First-principles data

Ba2SiSe3S [P21] / the RPA on formation and cohesion (on r2SCAN's orbitals) / E_f (RPA): -1.76 eV atom⁻¹ / cohesive energy in the random-phase approximation: 4.32 eV atom⁻¹
ZnIn2SnO6 [R3] / r²SCAN / formation energy: -1.8 eV atom⁻¹
ordered CaTe0.2S0.8 [I4/mmm] / r²SCAN / bulk modulus B0: 54 GPa
Y6Ir5 [Immm], (011) surface / r²SCAN / vacuum work function: 2.8 eV
MgTi2O4 [R3m] / r²SCAN / volume: 11 Å³ per atom
Fe5Cr(PO4)6 [C2/m] / r2SCAN+U / bulk modulus B0: 114 GPa
Ba2ZnGeSi2 [Fmmm] / r²SCAN / G: 41.6 GPa / Young's modulus (Y): 99.4 GPa
InO(OH) [Pmn21] / HSE06 / computed energy gap: 3.5 eV [observed: optical gap = 3.7 eV (at an unstated temperature, by diffuse reflectance, on a powder)]
Cs2TcCl6 [Fm-3m], along: 1 1 0 / r²SCAN / theoretical tensile strength: 1.6 GPa / elongation at peak tensile stress: 28 %
α-NaSbS2 / r2SCAN+rVV10 / G: 17 GPa / Young's modulus (Y): 43 GPa
TbCuGe [P63mc] / r²SCAN / formation energy: -0.8 eV atom⁻¹
Mn2Pd3 [Cmcm] / r²SCAN / bulk modulus B0: 148 GPa
CaV2O4 [Fddd] / r2SCAN+U / G: 31 GPa / Young's modulus (Y): 85 GPa
hexagonal antiperovskite Ba3SbN / evGW0 from r2SCAN / lowest direct quasiparticle bandgap at the evGW₀ level: 1.53 eV
Sc2Se2S [C2/m] / HSE06 / computed smallest direct band-gap energy Eg,dir: 2.33 eV
antiperovskite K3OBr / HSE06 / computed energy gap: 2.1 eV
Sr3GaN3 [P63/m] / HSE06 / computed energy gap: 1.4 eV
CdPdSeO6 [P-31c] / HSE06 / computed energy gap: 3.3 eV
AgCuCdSiS4 [I-4] / r²SCAN / computed energy gap: 1.3 eV
Ca(N3)2 [Fddd] / r²SCAN / density: 2.24 g cm⁻³ / energy relative to competing phases: 86 meV per atom / cohesion energy: 4.60 eV atom⁻¹ [observed: density = 2.2 g/cm³]
Tl2HgSnS4 [I-42m] / HSE06 / computed energy gap: 1.6 eV
D019 Ti3In / r²SCAN / formation energy: -0.2 eV atom⁻¹
Sn5Te6 [C2/m] / r2SCAN+rVV10 / bulk modulus B0: 39 GPa
MgSnN2 [Pna21] / r²SCAN / density: 5.10 g cm⁻³ / energy relative to competing phases: -111 meV per atom / cohesion energy: 4.14 eV atom⁻¹